Simulation summary

BaGaGeH (P3m1, #156) was studied in revPBE, where its calculated VBM–CBM gap equals 0.32 eV.
Within PET-MAD-S 1.6+D3(BJ) (machine-learned potential), WMo3S7Se (P3m1) (-3% uniaxial strain along [1-100]) is found to have a V/N of 17.8 Å³ per atom.
Within WC, W3MoGe3Si5 (P4mm, #99) (-1.2% biaxial strain parallel to (001)) is found to have a DOS within ~0.4 eV of EF of 0.177 states/eV per atom.
TaReS2Te2 (Imm2, #44) (ε_biax = +3% in the (010) plane, all other strains zero) was studied in PBE, where its DOS within ~0.4 eV of EF equals 0.518 states/eV per atom.
Within r2SCAN+rVV10, HfTaNbN3 (Imm2) (at 16 GPa) is found to have a DOS within ~0.2 eV of EF of 0.313 states/eV per atom.
Within PBE, GeGa2Te4 (I-4m2, #119) (same cell size and shape as GeSb2Te4) is found to have a calculated VBM–CBM gap of 0.00 eV.
Within PBE, TiNi3GeSi3 (Pm, #6) (+3% biaxial strain parallel to (001)) is found to have a V/N of 13.8 Å³ per atom.
lithium indium telluride (LiInTe2) (I-42d, #122) (same cell size and shape as LiGaTe2) was studied in PET-OMat-S (machine-learned potential), where its polycrystalline shear modulus in the Voigt-Reuss-Hill approximation equals 10.07 GPa, its Young's modulus (Voigt–Reuss–Hill average) equals 27.61 GPa, its second-order elastic constant C11 equals 44.20 GPa, its second-order elastic constant C12 equals 30.10 GPa, its second-order elastic constant C13 equals 32.38 GPa and its second-order elastic constant C33 equals 43.96 GPa.
NiAs-type SnCu (P6_3/mmc, #194) (uniaxial strain ε = -4.5% along [0001]) was studied in LDA, where its V/N equals 17.3 Å³ per atom. Experimentally, unstrained SnCu (P63/mmc) has a volume of 19.33 Å³/atom (diffraction).
Within EAM (force field), hcp Cu (P63/mmc) (+3% uniaxial strain along [11-20], other dimensions held) is found to have a minimum optical phonon frequency ω_min at the Γ point (imaginary modes negative) of 100.6 cm^-1.
wurtzite AlN (P63mc) was studied in LDA (remark: without LO-TO splitting), where its highest phonon wavenumber at q = 0 (without LO–TO splitting) equals 732 cm^-1. Experimentally, AlN (F-43m) has a highest zone-centre phonon of 646 cm⁻¹ (film, infrared spectroscopic ellipsometry).
Within PBE, InAlN2 (Pna2_1, #33) (uniaxial strain ε = +1% along [010]) is found to have an electron band mass of 0.18 m_0.
Mg2FeZn2O5 (C2/m, #12) was studied in PBE+U, where its net spin moment equals 0.00 μ_B/atom.
Within GFN1-xTB (tight binding), hexagonal boron nitride (uniaxial strain ε = -1.2% along [11-20]) is found to have a strain energy of 3.258 meV atom⁻¹ and a uniaxial stress (tension positive) of -9.549 GPa.
Within PBE, Dy3CoGaS7 (P6_3, #173) is found to have an E_form of -1.76 eV per atom.
Within r²SCAN, Ta5HfN6 (P-62m, #189) (remark: doubtful) is found to have an average distance from the Hf site to its 3 nearest neighbors of 2.094 angstrom.
Ba3ZrTi2O9 (Cmm2, #35) was studied in SevenNet-0 (machine-learned potential), where its V/N equals 14.2 Å³ per atom.
In4PAs3 (Cm) was studied in SevenNet-l3i5 (machine-learned potential) (remark: without LO-TO splitting), where its highest phonon wavenumber at q = 0 (without LO–TO splitting) equals 296 cm^-1.
Within PBE+D3(BJ), Mo3WS8 (P-6m2, #187) is found to have a calculated VBM–CBM gap of 0.78 eV.
Within revPBE, Zr2SnPtS8 (C2/c, #15) is found to have an electron band mass of 0.70 m_0.
Within PW91, Lu2In2AlGaN6 (Pm) (remark: doubtful: it includes the strain energy of another functional's geometry) is found to have an E_form of -0.69 eV per atom.
MoWO5 (Cmcm, #63) was studied in PBE (remark: doubtful: it includes the strain energy of another functional's geometry), where its total-energy difference E − E(ordered I4mm) equals -4.623 meV atom⁻¹.
AlB2P2Sb (P3m1, #156) (pressurized to 5 GPa) was studied in PBE (remark: without LO-TO splitting), where its highest phonon wavenumber at q = 0 (without LO–TO splitting) equals 731 cm^-1.
Within HSE06@PBE, Ga2AlN3 (Cm, #8) (-1.5% biaxial strain parallel to (001)) is found to have a calculated direct gap Eg,dir of 4.007 eV. Experiment gives Ga2AlN3 (alloy, P63mc) a band gap of 4.09 eV (film, photoluminescence peak).
Within MACE-MPA-0 (machine-learned potential), SnSi3C4 (P-43m, #215) (uniaxial strain ε = -1.2% along [111]) is found to have a strain energy of 1.849 meV atom⁻¹ and a uniaxial stress (tension positive) of -4.189 GPa.
zinc blende cadmium telluride (F-43m, #216) was studied in PBEsol, where its V/N equals 34.2 Å³ per atom. Experimentally, CdTe (F-43m) has a volume of 34.01 Å³/atom (diffraction).
Within SevenNet-l3i5+D3(BJ) (machine-learned potential), Pb2SnTiO6 (Pmm2, #25) is found to have an E_form of -1.92 eV per atom.
Within PBE, Sc3Fe2CoSn3 (P-62m, #189) is found to have an E_form of -0.35 eV per atom.
PtPdGeSi (Pm, #6) (uniaxial strain ε = -3% along [100]) was studied in PBEsol, where its lattice parameter a equals 5.506 angstrom, its unit-cell edge length b equals 3.621 angstrom, its c lattice constant equals 6.113 angstrom, its D_calc equals 10.96 g/cc, its average distance from each atom to its closest neighbor equals 2.443 angstrom and its shortest Si–neighbor distance in the first coordination shell equals 2.395 angstrom.
Within PBE0@PBE, SrPbZr2O6 (I-42m, #121) (uniaxial strain ε = +2% along [100]) is found to have a calculated VBM–CBM gap of 5.43 eV.
Within PBE0@PBE, an ultrathin sheet of Ge2SSe (biaxial strain ε∥ = -1.2%) is found to have an ionization energy of 4.54 eV.
Within Stillinger-Weber (force field), CdZnSeTe (P3m1, #156) (uniaxial strain ε = +0.8% along [11-20]) is found to have a minimum optical phonon frequency ω_min at the Γ point (imaginary modes negative) of 68.78 cm^-1.